Computed values

ZnCdSeTe [P3m1], -1% biaxial strain in the (11-20) plane / PBE0@PBE / theoretical band gap: 1.6 eV
orthorhombic BaTiO3, +1.2% biaxial strain in the (001) plane / HSEsol / theoretical band gap: 3.5 eV [lab value: unstrained BaTiO3 (P4mm): band gap 3.1 eV (powder, diffuse reflectance)]
Cs4ZnCl6 [Im-3m], at 3 GPa / PBE0@PBE / theoretical band gap: 6.2 eV
Ag2PbO2 [C2/c] / DFT (r2SCAN) / theoretical band gap: 1.5 eV
GeSe [Fm-3m, #225], on the lattice of SnSe / DFT (LDA) / theoretical band gap: 0.2 eV [lab value: unstrained GeSe (Pnma): band gap 1.0 eV (single crystal, optical absorption)]
Ta2V2TiC5 [I4/mmm, #139] / DFT (PBEsol) / theoretical band gap: 0.0 eV
Ba2NbRuO6 [Fm-3m] / DFT (PBEsol) / theoretical band gap: 0.0 eV
CaMgNH [I4_1md, #109], -1.5% biaxial strain in the (100) plane / GLLB-SC / theoretical band gap: 3.7 eV
Ga2AlN3 [P6_3mc, #186] / hybrid DFT (HSE06) / theoretical band gap: 3.9 eV [lab value: Ga2AlN3 (alloy, P63mc): band gap 4.09 eV (film, photoluminescence peak)]
Rb4PCl [P-6m2] / DFT (PBE) / theoretical band gap: 0.0 eV
cinnabar-type HgSe / hybrid DFT (HSE06) / theoretical band gap: 1.1 eV [lab value: HgSe (F-43m): band gap 0.0 eV (zero-gap material)]
TlF [Fm-3m] / DFT (PBE) / theoretical band gap: 2.3 eV